At the PBEsol level, AsBaGeRh2 (space group Fmm2) shows a volume of 20.8 Å³ per atom.

According to BEEF-vdW, IrNb2Pt5 (space group I4/mmm) (-3% axial strain in the [100] direction) has a density of states within about 0.2 eV of the Fermi level of 0.992 states/eV per atom, an energy relative to the unstrained cell of 15.42 meV/atom and a uniaxial stress, positive in tension of -10.90 GPa.

At the EAM (force field) level, TaW4 (space group R-3m) (+2% biaxial strain in the (11-20) plane) shows a volume of 16.6 Å³ per atom.

At the WC level, VPt (space group P4/mmm) (-2% biaxial strain in the (001) plane) shows a lowest optical phonon at the zone centre (negative if imaginary) of 170.6 cm⁻¹.

In experiments on CoZr2 (I4/mcm), the volume is 18.62 Å³/atom (diffraction). At the EAM (force field) level, CoZr2 (space group I4/mmm) shows a volume of 18.3 Å³ per atom.

At the HSE06 level, Ba2PbF6 (space group Immm) (+1.6% biaxial strain in the (010) plane) (remark: without LO-TO splitting) shows a top optical phonon of 303 cm⁻¹.

According to r2SCAN, Al3BP2As2 (space group Pmm2) has a bulk modulus of 93 GPa.

According to rVV10, LiC2N3 (space group Cmcm) has a shear modulus (Hill average) of 17.07 GPa, a Young's modulus (Hill average) of 44.03 GPa and a Poisson's ratio (Hill average) of 0.290.